DFT results

* Cs3RbOI2 (Immm), (001) in-plane biaxial strain of -1%: PBEsol energy relative to the unstrained cell 0.787 meV/atom, mean in-plane stress, positive in tension -0.285 GPa
* CrRh4 (I4/m): r2SCAN formation energy -0.09 eV per atom
* AuCu3-type PuAl3, (001) in-plane biaxial strain of +4.5%: LDA net magnetic moment 0.00 μB per atom
* SrLaAgSe3 (C2/m): r2SCAN volume 28.2 Å³ per atom
* V2Se3 (R-3): PBEsol+SOC (remark: doubtful: the run may have ended in a false, metastable or unconverged electronic or spin state) density of states within about 0.2 eV of the Fermi level 0.602 states/eV per atom, largest spin moment on one atom 1.602 μB
* CsNa2TaTeSe3 (Cm): B3LYP theoretical band gap 2.93 eV
* CoTi2Se4 (C2/m): HSE06 (remark: doubtful: it includes the strain energy of another functional's geometry) formation energy -1.09 eV per atom
* Ir3Co4 (R3m): HSE06 theoretical band gap 0.00 eV
* Nb3CoNi2Si3 (P3m1), -0.5% biaxial strain in the (0001) plane: r2SCAN strain normal to the (0001) plane 0.493 %
* PbSiGe2 (Amm2), uniaxial strain ε = -0.8% along [100]: PET-OMat-S (machine-learned potential) volume 27.2 Å³ per atom
* ZrTaAu8 (P4/m): PBEsol volume 17.4 Å³ per atom
* HfGe2 (P6/mmm): PBEsol volume 18.4 Å³ per atom [experiment: HfGe2 (Cmcm): volume 18.03 Å³/atom (diffraction)]
* AgIn3Sb2Te2 (P-4m2): HSE06 theoretical smallest direct gap 0.496 eV
* Cd2HgSe2Te (P3m1): Stillinger-Weber (force field) lowest optical phonon at the zone centre (negative if imaginary) 42.48 cm⁻¹
* LuAgCuAl (F-43m): PBEsol volume 17.0 Å³ per atom
* BaSrSn2Br12 (R-3m): PBEsol theoretical band gap 1.21 eV
* Bi3SbSeTe5 (R3m), at 0.5 GPa: LDA volume 31.1 Å³ per atom
* TaMoN (P4/nmm), at 6 GPa: PBEsol volume 11.9 Å³ per atom [experiment: TaMoN (P4/nmm) at ambient pressure: volume 12.34 Å³/atom (diffraction)]
* HfZr3O8 (I-42m), -0.75% biaxial strain in the (100) plane: DD-RSH-CAM theoretical smallest direct gap 6.817 eV, median energy of the optical transitions 11.18 eV
* skippenite (Bi2Se2Te): HSEsol theoretical band gap 1.26 eV [experiment: Bi2Se2Te (alloy, R-3m): band gap 0.25 eV (ARPES at 10-80 K)]
* In3Bi3Se7S (R3m), (11-20) biaxial strain, ε∥ = +2.25%, ε⊥ = 0: PBEsol theoretical band gap 0.00 eV
* ZnBi2S4 (P-3m1): PET-OMat-S+D3(BJ) (machine-learned potential) (remark: without LO-TO splitting) highest zone-center phonon frequency 300 cm⁻¹
* La4FeCuCo2Ge8 (Cm), under an applied pressure of 5 GPa: SevenNet-0 (machine-learned potential) volume 18.8 Å³ per atom
* Ba4BiTe2Br (I4/mmm): PET-OMAD-S+D3(BJ) (machine-learned potential) lowest optical phonon at the zone centre (negative if imaginary) 36.37 cm⁻¹